With WC, we obtain for beta-CuCNS [R3m] (-0.8% uniaxial strain along [11-20]) a theoretical band gap of 2.14 eV. As measured, CuCNS (β, R3m) has an optical gap of 3.6 eV (p-type, absorption edge at 345 nm, diffuse reflectance).
Calculations on Ba4SrMgN2Bi2 [Cmmm] with r2SCAN (remark: doubtful: the gap is so narrow that the bands may be crossed or inverted) yield a theoretical band gap of 0.07 eV.
Calculations on BaCaAg4Ge2S8 [P222] with PBEsol yield a theoretical band gap of 0.27 eV.
Calculations on InAl3STe5 [Cm] (using the InSb3STe5 cell parameters) with LDA yield a theoretical band gap of 0.65 eV.
With HSE03, we obtain for Y3ScGeBiSe2 [Pm] a theoretical band gap of 0.00 eV.
Calculations on MgAl2SnO6 [P-3m1] with LDA yield a theoretical band gap of 0.16 eV.
Calculations on FeCo4Pt [F-43m] (using the NbCo4Pt cell parameters) with WC yield a theoretical band gap of 0.00 eV.
With HSE06, we obtain for B20 CrGe (pressure: 3 GPa) a theoretical band gap of 0.00 eV.
With LDA, we obtain for Ca2Fe2Ge2C [C2/m] a theoretical band gap of 0.00 eV.
Calculations on RbFeF6 [R-3m] (spiral magnetic structure, 120° turn angle) with LDA+U yield a theoretical band gap of 1.89 eV.
With PBEsol+SOC, we obtain for Fe2Ni9Si [P4/mmm] a theoretical band gap of 0.00 eV.
With SCAN0, we obtain for BaSnO3 [R-3] (at 10 GPa) a theoretical band gap of 5.84 eV. Experimentally, BaSnO3 (phase not stated) has a band gap of 2.99 eV (single crystal, 297 K, indirect, undoped, extrapolated absorption edge, optical absorption).
With rVV10, we obtain for AsSCl [P-1] a theoretical band gap of 1.78 eV.
With MN12-SX, we obtain for Cr3Si-type Mo3Al a theoretical band gap of 0.00 eV. Experimentally, Mo3Al (Pm-3n) has a band gap of 0 eV (a metal, no gap).
Calculations on CsTlSnF6 [P312] with HSE06 yield a theoretical band gap of 6.10 eV.
With PBE0, we obtain for ordered GaAs0.5Sb0.5 [Aem2] a theoretical band gap of 1.55 eV. In experiments on GaAs0.5Sb0.5 (alloy, F-43m), the band gap is 0.81 eV.
With r2SCAN, we obtain for RbPrTe2 [R-3m] a theoretical band gap of 0.00 eV.
With LDA, we obtain for Mg2Al2Se5 [P-3m1] (applied [1-100]–[0001] shear of +1.5%) a theoretical band gap of 1.09 eV.
Calculations on B-Ta2O5 (under biaxial strain of -1% in the (100) plane) with HSE06 yield a theoretical band gap of 4.63 eV. In experiments on unstrained Ta2O5 (phase not stated), the band gap is 3.9 eV.
With CAM-B3LYP, we obtain for MgCu2In2S5 [P1] (Cm ordering) a theoretical band gap of 4.12 eV.
Calculations on C4H8N12O6 [P21/c] with r2SCAN+D3(BJ) yield a theoretical band gap of 2.17 eV.
Calculations on beta-GaSe (uniaxial [0001] strain of +1%, laterally clamped) with HSE06+D3 yield a theoretical band gap of 2.01 eV. In experiments on unstrained GaSe (P63/mmc), the band gap is 2.0 eV.
Calculations on Cd4Zn4Se7Te [Pmm2] (+3% shear strain between [001] and [100]) with N12-SX yield a theoretical band gap of 1.62 eV.
Calculations on Cr3Al [Pm-3n] with WC yield a theoretical band gap of 0.00 eV.